Calculated properties

Calculations on LaTa2Si2C [P4/mmm, tetragonal] with MACE-MPA-0 (machine-learned potential) yield a lowest optical phonon at the zone centre (negative if imaginary) of 88.74 cm⁻¹. Calculations on In4AlN2As3 [Cm] with DFT-LDA yield a formation energy of -0.17 eV per atom. Calculations on monoclinic ZrO2 [P21/c] (+1.5% shear strain between [010] and [100]) with DFT (r2SCAN) (remark: doubtful) yield a hole mass (harmonic mean over directions) of 2.592 m_e. Calculations on Ba4SbAsBr2 [I-4m2] with LAK yield a theoretical band gap of 0.93 eV. With DFT (r2SCAN), we obtain for Ca4MgCdP2As2 [Cm] (-0.5% biaxial strain in the (001) plane) a hole mass (harmonic mean over directions) of 0.544 m_e, an energy relative to the unstrained cell of 0.476 meV/atom and a mean in-plane stress, positive in tension of -0.561 GPa. Calculations on C4H20B4Cl2N2O6 [P-1, triclinic] (+0.8% uniaxial strain along [010]) with rVV10 yield a volume of 9.4 Å³ per atom. With DFT (r2SCAN), we obtain for Rb2AgCoCl6 [P-3m1, trigonal] an elastic constant C33 of 31.47 GPa, an elastic constant C44 of 1.88 GPa and a Poisson's ratio (Hill average) of 0.302. Calculations on MgTa2O6 [P42/mnm] (-3% biaxial strain in the (001) plane) with HSE06+BSE yield a binding energy of the lowest direct exciton of 0.473 eV and a refractive index at 589 nm with excitons of 2.323. As measured, unstrained MgTa2O6 (P42/mnm) has a refractive index of 2.07 (in the basal plane, direct focusing in a polarizing microscope). With r2SCAN+D3(BJ)-ATM+SOC, we obtain for Li3MgRu4Zn4 [Cm, monoclinic] a formation energy of 0.02 eV per atom. With PBEsol+D3, we obtain for C14H10N2 [P21/c, monoclinic] a volume of 8.5 Å³ per atom. In the lab, C14H10N2 (P21/c) shows a volume of 9.51 Å³/atom (296 K, diffraction). With PBEsol+DMFT, we obtain for Ba2MnSe4 [Fmmm, orthorhombic] (-1% uniaxial strain along [100]) (remark: not the ground state) a largest lasting moment of a d shell in the paramagnet of 3.483 μB and a largest instantaneous moment of a d shell of 3.666 μB. Calculations on NiIn4 [I41/a] with DFT (PBEsol) yield a density of states within about 0.2 eV of the Fermi level of 0.438 states/eV per atom. With DFT (PBEsol), we obtain for SnBiSe2 [P21/m] a density of states within about 0.2 eV of the Fermi level of 0.306 states/eV per atom. With DFT (r2SCAN), we obtain for SnCd2S2Se [I4mm, tetragonal] a density of states within about 0.2 eV of the Fermi level of 0.116 states/eV per atom. With PET-OMat-S (machine-learned potential), we obtain for Mo2SnB [R3m, rhombohedral] a bulk modulus of 161 GPa. With DFT (PBEsol), we obtain for K3TaSeTe3 [R3m, rhombohedral] (+0.5% uniaxial strain along [0001]) a hole mass (harmonic mean over directions) of 0.642 m_e, an energy relative to the unstrained cell of 0.053 meV/atom and a uniaxial stress, positive in tension of 0.101 GPa. Calculations on tetragonal calcium titanium oxide perovskite (-0.75% uniaxial strain along [110]) with hybrid DFT (HSE06) yield a lattice constant a of 5.339 Å, a lattice constant c of 7.763 Å, a density of 4.080 g/cm³, a mean distance to the nearest neighbour of 2.034 Å, a shortest distance from Ca to its first shell of neighbours of 2.426 Å and a longest distance from Ca to its first shell of neighbours of 2.670 Å. As measured, unstrained CaTiO3 (perovskite, Pnma) has a density of 4.03 g/cm³ (293 K). As measured, unstrained CaTiO3 (tetragonal, I4/mcm) has a = 5.498, c = 7.783 Å (high-temperature phase, between 1498 and 1634 K). Calculations on Ba2SiSe2S2 [P21/m, monoclinic] with evGW0@PBEsol yield a theoretical smallest direct gap of 3.901 eV. Calculations on CdZrSi2O7 [C2] with DFT (r2SCAN) yield a formation energy of -2.96 eV per atom. With hybrid DFT (HSE06), we obtain for magnesium hexafluorostannate [Fm-3m, cubic] (remark: doubtful: it includes the strain energy of another functional's geometry) a formation energy of -3.04 eV per atom. With DFT (PBEsol), we obtain for V4ZnC2As [P-6m2, hexagonal] a formation energy of -0.52 eV per atom. With vdW-DF-cx, we obtain for SrGaTaO5 [C2/c, monoclinic] a hole mass (harmonic mean over directions) of 2.422 m_e. Calculations on TiV2Cu [P4mm, tetragonal] with PET-OMat-S (machine-learned potential) yield a formation energy of 0.02 eV per atom. With vdW-DF2, we obtain for Heusler NbCo2Al (-0.5% uniaxial strain along [001]) a net magnetic moment of 0.50 μB per atom. Measurements on unstrained NbCo2Al (Fm-3m) find a saturation moment per atom of 0.338 μB (at 4.2 or 5 K). With PBEsol+DMFT, we obtain for V2Cr3Fe [R-3m] a largest lasting moment of a d shell in the paramagnet of 0.445 μB, a largest instantaneous moment of a d shell of 1.937 μB and a mass enhancement of the quasiparticles of 1.382. Calculations on YGe [F-43m] with RPA@r2SCAN yield a formation energy of 0.19 eV per atom. Calculations on cubic Laves phase NbCo2 (-3.6% uniaxial strain along [111]) with DFT (PBEsol) (remark: doubtful: the average over energy may be far from the value at the Fermi level itself, and can even change the other way) yield a density of states within about 0.2 eV of the Fermi level of 1.550 states/eV per atom. With MN12-SX, we obtain for Ca2Al2S5 [P-3m1, trigonal] (on the lattice of Ca2Al2Se5) a theoretical band gap of 2.55 eV. With PET-OMAD-S (machine-learned potential), we obtain for Ba2MgAs2 [Ibam, orthorhombic] a volume of 31.3 Å³ per atom. Calculations on Ta6WMo [I4/mmm, tetragonal] with EAM (force field) yield a bulk modulus of 209 GPa. Calculations on C2N2O [Pbca] with rVV10 yield a volume of 14.5 Å³ per atom. With PET-MAD-S 1.6 (machine-learned potential), we obtain for Hg2SiTe4 [P1, triclinic] a transverse speed of sound in a polycrystal of 1.231 km/s and an elastic Debye temperature of 125.0 K.